r2SCAN run on PbBeZn2Te4 (P3m1) finished: directional harmonic mean hole mass ⟨1/m_h*⟩⁻¹ = 0.351 m0, median photon energy of the optical transitions = 4.284 eV
WC run on InAlPSb (Pmmm) (remark: doubtful) finished: average Fermi velocity = 8.460 10⁵ m/s
AM05 run on Ni7Ge (Pmm2, #25) (remark: doubtful: it includes the strain energy of another functional's geometry) finished: formation energy per atom = -0.1 eV/atom
r2SCAN run on LaMnNP (P4/nmm, #129), ferromagnetic (001) sheets with alternating magnetization finished: net spin moment = 0.0 μ_B/atom
LDA run on TiSe2 (R-3m, #166), ε_biax = +1.6% in the (0001) plane (remark: doubtful: the average over energy may be far from the value at the Fermi level itself, and can even change the other way) finished: D(E) averaged from about 0.2 eV below to about 0.2 eV above E_F = 0.310 states/eV per atom
BEEF-vdW run on VSn2 (P6422) finished: formation energy per atom = 0.2 eV/atom
r2SCAN run on YAuOSe (Cmme, #67) finished: cell volume per atom = 19 Å³ per atom
PBEsol run on ZrTiO4 (I41md), at 9 GPa finished: calculated band gap E_g = 2.4 eV [expt.: ZrTiO4 (alloy, Pbcn) at ambient pressure: band gap 3.65 eV (diffuse reflectance at room temperature)]
HSE06+D3(BJ) run on C6H2Br4 (P21/c, #14) finished: calculated band gap E_g = 4.3 eV
MS1 run on CaPdSb (P63/mmc, #194) finished: D(E) averaged from about 0.2 eV below to about 0.2 eV above E_F = 0.836 states/eV per atom
r2SCAN run on U4Te3O4 (I4/mmm, #139), uniaxially strained by +1.5% along [001] (remark: doubtful) finished: D(E) averaged from about 0.4 eV below to about 0.4 eV above E_F = 0.860 states/eV per atom, electron spin polarization in an energy window around E_F = 98.93 %
LDA run on Ti3HfO (Pm-3m, #221) finished: bulk modulus = 167 GPa
PBEsol run on CrFePt6 (P4/mmm, #123), ε_biax = +1.6% in the (110) plane finished: net spin moment = 0.9 μ_B/atom
HSE06 run on Ti3Ag2 (I4/mmm, #139) finished: D(E) averaged from about 0.2 eV below to about 0.2 eV above E_F = 0.749 states/eV per atom
r2SCAN run on AgAuAl (Amm2, #38) finished: density ρ = 11.24 g cm⁻³, mean nearest-neighbour distance = 2.690 angstrom, a-axis length = 9.339 angstrom, b-axis length = 4.641 angstrom, lattice constant c = 9.051 angstrom
r2SCAN run on SrMnIn3 (Pm-3m) finished: formation energy per atom = -0.3 eV/atom
PBEsol run on BAl3P2As2 (Cmm2, #35) finished: formation energy per atom = -0.3 eV/atom
optB88-vdW run on Au5Sn (R32, #155), under biaxial strain of +3% in the (0001) plane, other dimensions fixed (remark: doubtful: the k-mesh, or the interpolation on it, may be too coarse) finished: D(E) averaged from about 0.2 eV below to about 0.2 eV above E_F = 0.324 states/eV per atom
PBEsol run on Nb8Al (C2/m, #12) (remark: doubtful: it relaxed to a cell whose proportions differ from the given one's by over 8%) finished: cell volume per atom = 17 Å³ per atom
r2SCAN+rVV10 run on Ge2H12B2N2 (P21/c, #14), pressurized to 2 GPa finished: directional harmonic mean hole mass ⟨1/m_h*⟩⁻¹ = 1.336 m0
r2SCAN run on Pt3Cu5 (Cmmm, #65) finished: a-axis length = 7.227 angstrom, b-axis length = 7.581 angstrom, lattice constant c = 3.803 angstrom, density ρ = 14.39 g cm⁻³, mean nearest-neighbour distance = 2.593 angstrom
r2SCAN run on BaSiP2O8 (C2/m), -1.6% biaxial strain in the (001) plane finished: cell volume per atom = 12 Å³ per atom
GW (G₀W₀@PBEsol) run on GaAl4BP6 (Cm, #8) finished: calculated band gap E_g = 1.8 eV
rev-vdW-DF2 run on In7GaTe3Se5 (P3m1, #156), pressurized to 4.5 GPa finished: cell volume per atom = 28 Å³ per atom
vdW-DF-C09 run on MnPt2Ni5 (Cmmm, #65), at the lattice parameters of MnFe2Ni5 finished: net spin moment = 0.7 μ_B/atom
rVV10 run on Ti2ReSe2Te4 (P3m1, #156) finished: D(E) averaged from about 0.2 eV below to about 0.2 eV above E_F = 0.666 states/eV per atom, electron spin polarization in an energy window around E_F = 27.15 %, maximum atom-resolved spin moment = 0.391 μ_B
PBEsol run on NaLi2InF6 (R3, #146) finished: formation energy per atom = -2.8 eV/atom
r2SCAN run on W6PtAl (Pm-3, #200) (remark: doubtful) finished: D(E) averaged from about 0.2 eV below to about 0.2 eV above E_F = 0.346 states/eV per atom
r2SCAN run on FePt8 (I4/mmm, #139) finished: D(E) averaged from about 0.2 eV below to about 0.2 eV above E_F = 0.847 states/eV per atom, electron spin polarization in an energy window around E_F = -0.52 %, maximum atom-resolved spin moment = 3.534 μ_B
r2SCAN run on Pt4Al (I4/m, #87) finished: D(E) averaged from about 0.2 eV below to about 0.2 eV above E_F = 1.010 states/eV per atom
vdW-DF3-opt2 run on Ba2SrBr6 (P-62m) finished: bulk modulus = 34 GPa
LDA run on C3H6N8 (P-1, #2) finished: calculated lowest direct bandgap = 4.033 eV